DFT results

Calculations on the (0001) surface of Sc4Pt2Ag (R-3m) (22.2 Å film) with GGA-PBEsol yield a theoretical band gap Eg of 0.00 eV.

Calculations on RhAl3S6 (11-20) (R-3) (9.0 Å film) with HISS yield a theoretical band gap Eg of 1.94 eV.

With HSE06 hybrid DFT, we obtain for InSn3Se4 (110) (P4/mmm) (11.8 Å film) a theoretical band gap Eg of 0.00 eV.

With r2SCAN meta-GGA, we obtain for a sheet of C (P6/mmm) (2 layers) a theoretical band gap Eg of 0.00 eV. Experiment gives C (graphene, P6/mmm) a band gap of 0.26 eV (monolayer, film, epitaxial graphene on SiC, substrate-induced gap).

With HSE06 hybrid DFT, we obtain for a (010) film of BeZnTe2 (about 8 Å thick ({11-20} on the underlying hexagonal axes)) a theoretical band gap Eg of 3.06 eV.

With GGA-PBEsol, we obtain for Ti3CN2 (Cmcm) a theoretical band gap Eg of 0.00 eV.

Calculations on a sheet of NbS3-I (P-1) (1 layer) with r2SCAN+D3(BJ) yield a theoretical band gap Eg of 0.66 eV. As measured, bulk NbS3 (P-1) has a band gap of 1.0 eV (photoconduction edge).

With HSE06 hybrid DFT, we obtain for the (100) surface of Zr2FeSi2 (P4/mbm) (6.1 Å film) a theoretical band gap Eg of 0.00 eV.

Calculations on Sn2STe (Pmc21) with DFT-LDA (remark: doubtful: the gap is so narrow that the bands may be crossed or inverted) yield a theoretical band gap Eg of 0.09 eV.

With HSE06 hybrid DFT, we obtain for Mg3TiNi4 (110) (P4/mmm) (6.3 Å film) a theoretical band gap Eg of 0.00 eV.

Calculations on a sheet of BeTlSbCl6 (P3) (1 layer) with EV93 yield a theoretical band gap Eg of 2.90 eV.

Calculations on CsRbSc2S4 (Pm) with HISS yield a theoretical band gap Eg of 3.31 eV.